Calculated properties

When Pb6S2TeSe3 (space group Cm) is calculated with DFT (r2SCAN), the mean atomic volume is 29.3 Å³ per atom.
We ran DFT (r2SCAN) on Tl2GeS (space group I-42d) and found that its mean atomic volume is 30.4 Å³ per atom.
We ran MACE-MPA-0 (machine-learned potential) on Al2Ga2N3As (space group Cmm2) and found that its mean atomic volume is 13.6 Å³ per atom.
We ran mBEEF on MgLa2Ca (space group P4/mmm) and found that its mean atomic volume is 36.4 Å³ per atom.
When Bi2GaAu3 (space group I4/mmm) is calculated with r2SCAN+SOC, the mean atomic volume is 23.8 Å³ per atom.
We ran HISS on In2AgAuCu (space group P3m1) and found that its mean atomic volume is 19.7 Å³ per atom.
When InGa2Al3As4BiSb (space group Cm) is calculated with SOGGA, the mean atomic volume is 25.7 Å³ per atom.
When CaBa2B2O6 (space group C2/m) is calculated with DFT (PBEsol), the mean atomic volume is 13.5 Å³ per atom. In the lab, it shows a volume of 13.76 Å³/atom (diffraction).
We ran r2SCAN+D3(BJ) on MoVSe4 (space group P-6m2) and found that its mean atomic volume is 20.4 Å³ per atom.
When Cd3Nb (space group Pm-3m) is calculated with N12, the mean atomic volume is 19.3 Å³ per atom. When Cd3Nb (Pm-3m) is measured, the volume is 18.72 Å³/atom (diffraction).
When Co7Ir (space group Fm-3m) is calculated with PET-OMat-S (machine-learned potential), the mean atomic volume is 11.5 Å³ per atom.
When ZnAgLi2Ba (space group I4mm) is calculated with DFT (PBEsol), the mean atomic volume is 23.9 Å³ per atom.